First-principles data

Q: What does DFT (PBEsol) give for InAlB₂P₄ in I4̄2m?
A: The B_0 is 108 GPa.

Task: estimate the HSE06 hybrid DFT result for C₄H₇I₂NSe₂ in Cc.
Answer: volume per atom 18 Å³/atom

In experiments on InSb (F-43m), the volume is 33.85 Å³/atom (diffraction).
Q: What does PBEsol+D3 give for wurtzite InSb?
A: The volume per atom is 34 Å³/atom.

Q: What does HSE06 hybrid DFT give for LaHgSbS in R3̄m ((0001)-plane biaxial strain: -3.6%)?
A: The computed band gap E_g is 0.4 eV.

Q: What does r2SCAN meta-GGA give for Fe₄CoNi₁₅ in P4/mmm?
A: The net magnetization is 1.3 μB/atom.

Q: What does PET-OMAD-S (machine-learned potential) give for Ba₂TlSbO₆ in R3̄?
A: The minimum optical phonon frequency ω_min at the Γ point (imaginary modes negative) is 37.55 cm⁻¹.

Q: What does DFT-LDA give for Al3N2As in Cmc21 (+1.5% biaxial strain in the (001) plane)?
A: The m_e* is 0.33 m0.

Task: estimate the rev-vdW-DF2 result for CdCl₂ in R3̄m.
Answer: elastic stiffness c33 24.81 GPa, elastic stiffness c44 6.81 GPa and Poisson's ratio (Hill) 0.299

Q: What does SevenNet-l3i5 (machine-learned potential) give for KAgGaBO4 in I-4?
A: The elastic stiffness c44 is 50.32 GPa, the Poisson's ratio (Hill) is 0.366, the longitudinal sound velocity v_l (polycrystalline) is 5.665 km/s, the transverse elastic wave velocity in the polycrystal is 2.603 km/s and the θ_D^el is 377.6 K.

Task: estimate the r2SCAN-L result for Nb₈Ti in I4/mmm.
Answer: computed band gap E_g 0.0 eV

Q: What does DFT (PBEsol) give for CoPdAu₂Sn₄ in C2/m ((100)-plane biaxial strain: -2.4%)?
A: The density of states within about 0.2 eV of the Fermi energy is 0.538 states/eV per atom, the energy relative to the unstrained structure is 13.03 meV per atom and the mean biaxial stress (tension positive) is -4.064 GPa.

Task: estimate the r2SCAN+D3(BJ) result for Zr₂SnSSe₅ in Cm.
Answer: mean bond length between the Zr site and its 6 nearest neighbours 2.679 Å

Task: estimate the r2SCAN meta-GGA result for SnGeS2 in P4/mmm.
Answer: elastic stiffness c44 22.56 GPa, Poisson's ratio (Hill) 0.258, longitudinal sound velocity v_l (polycrystalline) 4.766 km/s, transverse elastic wave velocity in the polycrystal 2.722 km/s and θ_D^el 320.7 K

Q: What does DFT-LDA give for Cs2Al2Se3S in Pm?
A: The volume per atom is 34 Å³/atom.

Q: What does B1WC give for Sr₂In₂Se₅ in Ima2?
A: The computed band gap E_g is 1.0 eV.

Q: What does DFT (PBEsol) give for Mg2BiSbO6 in R-3?
A: The hole effective mass (harmonic mean over directions) is 2.210 m0 and the median optical transition energy is 6.389 eV.

Task: estimate the HISS+SOC result for AuInSn in C2/m.
Answer: density of states within about 0.2 eV of the Fermi energy 0.400 states/eV per atom

Task: estimate the MACE-MPA-0 (machine-learned potential) result for WNi₃ in P2₁/m.
Answer: E_f -0.1 eV/atom

Q: What does AM05 give for Rb₂SnH₅F in I4mm?
A: The minimum optical phonon frequency ω_min at the Γ point (imaginary modes negative) is 56.46 cm⁻¹.

Task: estimate the r2SCAN meta-GGA result for PtAuSe₂ in P2/m.
Answer: E_f -0.2 eV/atom

Q: What does r2SCAN meta-GGA give for V₃Zn₂ in I4/mmm (+1% [110] uniaxial strain)?
A: The unit-cell parameter a is 2.530 Å, the cell length c is 20.88 Å, the D_calc is 7.049 g/cm3, the mean NN distance is 2.530 Å, the shortest bond length from V to its first coordination sphere is 2.530 Å and the first-shell V bond distance (max.) is 2.775 Å.

Q: What does PET-OMAD-S (machine-learned potential) give for ZrCoSi in Pnma ((100)-plane biaxial strain: -1.5%)?
A: The volume per atom is 14 Å³/atom.

Q: What does MACE-MPA-0 (machine-learned potential) give for CoTiAl₆ in P6̄m2?
A: The Voigt–Reuss–Hill shear modulus is 51.27 GPa, the VRH-averaged elastic modulus E is 134.5 GPa, the elastic stiffness c11 is 189.6 GPa, the elastic stiffness c12 is 116.7 GPa, the elastic stiffness c13 is 58.33 GPa and the elastic stiffness c33 is 226.1 GPa.

Experimentally, Al2Cu (I4/mcm) has a volume of 14.96 Å³/atom (diffraction).
Task: estimate the SevenNet-0 (machine-learned potential) result for C16 Al₂Cu.
Answer: volume per atom 15 Å³/atom